Formula; Space group; Case; Theory; Remark; Result; observed
TiWSi4; P4/nmm; -; DFT-PBEsol; -; "electronic DOS in a window of about ±0.4 eV centered on the Fermi energy 0.381 states/eV per atom; isotropic shear modulus μ (Hill approximation) 124.5 GPa; E_VRH 305.2 GPa; C11 262.9 GPa; C12 185.4 GPa; C13 98.81 GPa"; -
MgZrCuAg; F-43m; -; PET-OMAD-S (machine-learned potential); -; E_f -0.14 eV atom⁻¹; -
NaBO2; Cmc2_1; uniaxially strained by +1.5% along [010]; DFT-HSE06; -; "calculated smallest direct gap 5.962 eV; E_strain 0.562 meV per atom; uniaxial stress σ (positive in tension) 0.950 GPa"; -
CoFeMn2Ba2P4; C222; pressurized to 6 GPa; HSEsol+SOC; -; electronic DOS in a window of about ±0.2 eV centered on the Fermi energy 0.383 states/eV per atom; -
SrAg2GeCl6; R3; -; DFT-PBEsol; without LO-TO splitting; maximum zone-center phonon frequency (no LO-TO splitting) 232 cm⁻¹; -
Zr4SiGe3Te2Se2; Fmm2; -; SCAN; doubtful: it includes the strain energy of another functional's geometry; E_f -1.00 eV atom⁻¹; -
Cs6OTe2; Fm-3m; -; DFT-r2SCAN; -; CBM effective mass 0.36 mₑ; -
KTlTeSe4; Cm; -; DFT-r2SCAN; -; "cell parameter a 10.67 Å; b-axis lattice constant 8.526 Å; unit cell dimension c 5.204 Å; crystallographic density D_x 5.339 g/cm3; mean distance to the closest neighbouring atom 2.721 Å; lattice parameter β (conventional cell) 115.5 °"; -
ZrWTa2C4; Cmmm; -; DFT-PBEsol; -; Debye temperature Θ_D from the average sound velocity 616.5 K; -
Fr2Na3Cl5; C2/m; -; DFT-HSE06; -; calculated band gap 5.67 eV; -
SnCaSe2; P4/mmm; -; DFT-PBEsol; -; E_f -1.25 eV atom⁻¹; -
Rb6OPo2; P-3m1; -; DFT-PBEsol; doubtful; ε(0) 10.0; -
TaNiRhZn; I-4m2; on the lattice of TaIrRhZn; DFT-PBEsol; -; calculated band gap 0.00 eV; -
NiNb2; I4/mcm; -; DFT-HSE06; -; "electronic DOS in a window of about ±0.2 eV centered on the Fermi energy 0.868 states/eV per atom; isotropic shear modulus μ (Hill approximation) 59.89 GPa; E_VRH 164.0 GPa; C11 294.5 GPa; C12 196.8 GPa; C13 138.1 GPa"; -
SnRb2BrI3; Immm; -; DFT (LDA); -; directional harmonic mean hole mass ⟨1/m_h*⟩⁻¹ 0.089 mₑ; -
VTaCu6Te8; P-4m2; -; DFT-r2SCAN; -; cell volume per atom 26.1 Å3/atom; -
MnCo; Pm-3m; -; r2SCAN-L; -; net magnetic moment μ 2.01 μ_B/atom; -
PtZn3; P-6m2; -; DFT-r2SCAN; -; "ab-plane electron-phonon resistivity at room temperature 10.13 μΩ·cm; phonon-limited resistivity along the c axis at room temperature 7.580 μΩ·cm; electron-phonon coupling constant λ 0.396; electronic MFP λ_e (T = 300 K) 11.34 nm"; -
CsSbCl6; R-3; +2.4% biaxial strain in the (0001) plane, other dimensions held; r2SCAN+D3(BJ)-ATM; -; calculated band gap 2.43 eV; -
Cd3MnSe4; P-42m; -; DFT-PBEsol; doubtful; directional harmonic mean hole mass ⟨1/m_h*⟩⁻¹ 0.318 mₑ; -
AgRbCs4O2Te; P4/mmm; -; GAM; -; "isotropic shear modulus μ (Hill approximation) 6.44 GPa; E_VRH 17.05 GPa; C11 26.96 GPa; C12 7.53 GPa; C13 11.08 GPa; C33 32.86 GPa"; -
SnAg2BaS4; I222; ε = -3.6% along [010], all other strain components zero; DFT (LDA); -; calculated band gap 0.20 eV; SnAg2BaS4 (I222): optical gap 1.77 eV (at room temperature, by diffuse reflectance, on a polycrystalline sample)
hcp Ga; -; -; r2SCAN-L; -; cell volume per atom 18.5 Å3/atom; Ga (Cmcm): volume 18.63 Å³/atom (220 K, diffraction)
HfSc2S4; Cmmm; -; DFT-HSE06; -; "electronic DOS in a window of about ±0.2 eV centered on the Fermi energy 0.317 states/eV per atom; isotropic shear modulus μ (Hill approximation) 55.72 GPa; E_VRH 135.8 GPa; Poisson's ratio ν_H in the Hill approximation 0.218; polycrystalline longitudinal sound velocity 5.662 km/s; transverse sound velocity v_t of the polycrystalline aggregate 3.398 km/s"; -
SnPb4Te5; R-3m; biaxially strained by -3% in the (0001) plane; DFT-r2SCAN; -; cell volume per atom 33.3 Å3/atom; -
Nb2Ba2O7; C2/m; -; r2SCAN+D3(BJ); -; ε(0) 8.0; -
Pt2Ta; Immm; -; HSE12s; -; calculated band gap 0.00 eV; -
Y2La2O4TeSe; Amm2; biaxially strained by +1% in the (001) plane; DFT-r2SCAN; without LO-TO splitting; maximum zone-center phonon frequency (no LO-TO splitting) 565 cm⁻¹; -
Li3AgCl4; R3m; +2% biaxial strain in the (0001) plane; GW (G₀W₀@HSE06); -; calculated band gap 5.54 eV; -
YNa3O3; Pm-3m; -; DFT-r2SCAN; -; E_f -2.36 eV atom⁻¹; -
Zr2BiNaO6; Imm2; -; DFT-PBEsol; without LO-TO splitting; maximum zone-center phonon frequency (no LO-TO splitting) 766 cm⁻¹; -
Hf3MgN4; Pm-3m; -; WC; -; electronic DOS in a window of about ±0.2 eV centered on the Fermi energy 0.150 states/eV per atom; -